Simulation summary

At the HSE06@PBE level, Ga₂S₂Se (space group Imm2) (+2.4% (100) biaxial strain) shows a theoretical band gap of 1.30 eV.
According to PBE+D4, NaLiC2 (space group Imm2) (+3% biaxial strain in the (010) plane) (remark: doubtful; without LO-TO splitting) has a top optical phonon of 1865 cm-1.
According to WC, rock-salt NiO (+2.4% (001) biaxial strain) (remark: not the ground state; doubtful) has a net moment of 0.82 μB/atom.
According to GFN1-xTB (tight binding), SnSi₃C₄ (space group P4̄3m) (under uniaxial strain of +1% in the [111] direction, other dimensions fixed) (remark: without LO-TO splitting) has a top optical phonon of 717 cm-1.
At the PBEsol level, rutile-type IrO₂ (-2% [110] uniaxial strain) shows a density of states within about 0.2 eV of the Fermi level of 0.463 states/eV per atom, an energy relative to the unstrained cell of 6.631 meV/atom and a uniaxial stress, positive in tension of -10.23 GPa.
At the PET-OMat-S (machine-learned potential) level, YGaAl₂N₄ (space group Cm) shows a bulk modulus of 148 GPa.
According to MACE-MPA-0 (machine-learned potential), HfTaNb₄N₆ (space group P3m1) has a bulk modulus of 377 GPa.
At the GFN1-xTB (tight binding) level, Al4PAs2Sb (space group P3m1) (on the lattice of Ga4PAs2Sb) shows a bulk modulus of 38 GPa.
Experiment gives BN (hexagonal, AA' stacking, P63/mmc) a highest zone-centre phonon of 1366 cm⁻¹ (Raman spectroscopy). At the PET-OMat-S (machine-learned potential) level, w-BN (space group P6₃mc) (remark: without LO-TO splitting) shows a top optical phonon of 1110 cm-1.
At the r2SCAN+rVV10 level, In₂Al₂As₃P (space group P1) (remark: doubtful: it includes the strain energy of another functional's geometry) shows an energy relative to the Fmm2 order of 0.705 meV/atom.
According to PBE, an ultrathin sheet of VSnSe₃S (biaxial strain ε_∥ = +0.8%) has a net moment of 0.14 μB/atom.
According to PET-OMat-S (machine-learned potential), Fe₃Co₅B₄ (space group Amm2) (remark: without LO-TO splitting) has a top optical phonon of 539 cm-1.
According to PET-OMat-S (machine-learned potential), SnPdTe₂S₂ (space group P2/m) has a bulk modulus of 30 GPa.
According to r²SCAN, MnFeCoIn (space group F-43m) (remark: doubtful: it includes the strain energy of another functional's geometry) has an energy of formation of 0.18 eV/atom.
According to r²SCAN, MoAg (space group Cmmm) has an energy of formation of 0.54 eV/atom.
According to PBEsol, TiTaC₂ (space group R3̄m) (cell parameters taken from VTaC₂) has a mean distance to the nearest neighbour of 2.143 Å and a mean distance from the Ti site to its 6 nearest neighbours of 2.134 Å.
According to PBE, perovskite-type Mn₄C (space group Pm3̄m) (-2% (111) biaxial strain) (remark: doubtful) has a net moment of 0.02 μB/atom.
In the lab, unstrained ZrCl3 (phase not stated) shows a density of 3 g/cm³ (291 K). In the lab, unstrained ZrCl3 (β, P63/mcm) shows a = 6.384, c = 6.134 Å. At the PBE+D3(BJ) level, ZrCl3 (space group P63/mcm) (-2% biaxial strain in the (11-20) plane) shows a lattice constant a of 6.253 Å, a lattice constant c of 5.887 Å, a density of 3.243 g/cm³, a mean distance to the nearest neighbour of 2.537 Å, a shortest distance from Cl to its first shell of neighbours of 2.536 Å and a longest distance from Cl to its first shell of neighbours of 2.540 Å.
According to PBEsol, Cd₅S₄Se (space group R3m) (under biaxial strain of +1.6% in the (101̄0) plane, other dimensions fixed) (remark: doubtful: the differences between the cells may be largely numerical noise or rounding) has a hole mass (harmonic mean over directions) of 0.282 m_e.
As measured, unstrained ZnS (F-43m) has a volume of 19.09 Å³/atom (diffraction). According to r2SCAN+D3(BJ), cubic ZnS (-1% [110] uniaxial strain) has a volume of 19.0 Å³/atom.
In the lab, AgGaS2 (I-42d) shows a volume of 21.30 Å³/atom (diffraction). According to WC, chalcopyrite AgGaS₂ (space group I4̄2d) (space group Cc before optimization) has a volume of 21.2 Å³/atom.
When unstrained In2S3 (tetragonal defect spinel, I41/amd) is measured, the highest zone-centre phonon is 367 cm⁻¹ (Raman scattering). According to PBE+D3(BJ), γ-In₂S₃ (+2% (0001) biaxial strain) (remark: without LO-TO splitting) has a top optical phonon of 278 cm-1.
At the LDA level, Sc2Ge2Te5 (space group P-3m1) (P-3m1 order with 29% unlike pairs) shows a volume of 27.1 Å³/atom.
When unstrained NbN (Fm-3m) is measured, the band gap is 0 eV (a metal, no gap). At the r²SCAN level, NbN (space group P63/mmc) (on the lattice of HfN) shows a theoretical band gap of 0.00 eV.